Computed values

According to DFT-PBEsol, the (1 1 0) surface plane of Al$_5$CoMn$_4$ (P4/mmm) (3.9 Å film) has a work function Φ of 4.52 eV.
According to SCAN+rVV10, the (1 0 0) surface plane of IrBa$_2$O$_4$ (I4/mmm) (6.0 Å film) has a work function Φ of 3.28 eV.
At the r2SCAN+rVV10 level, the (1 0 1) surface plane of Z-phase CrNbN (8.3 Å film) shows a work function Φ of 4.34 eV.
At the DFT (LDA) level, substitutional Sc on the Ti site in a sheet of titanium dichloride (TiCl$_2$) (1 in 12) (remark: doubtful) shows a work function Φ of 4.58 eV.
According to DFT-PBEsol, the (10-11) surface plane of Cr$_2$Ti$_2$C$_3$ (R-3m) (5.1 Å film) has a work function Φ of 4.68 eV.
According to DFT-HSE06, the (1 1 0) surface plane of Ir$_5$TiSc$_4$ (P4/mmm) (6.5 Å film) has a work function Φ of 4.29 eV.
At the DFT-r2SCAN level, a slab model of the (100) surface of Ba$_2$As (about 10 Å thick, with La for the outermost Ba) shows a work function Φ of 2.16 eV.
At the rVV10 level, a sheet of TiTe2 (P63mc) (4 layers) (remark: doubtful: the result may have an error that comes from the set-up or the analysis) shows a work function Φ of 5.05 eV. In experiments on TiTe2 (1T-CdI2 type, P-3m1), the work function is 5.5 eV ((001) face, very-low-energy electron diffraction).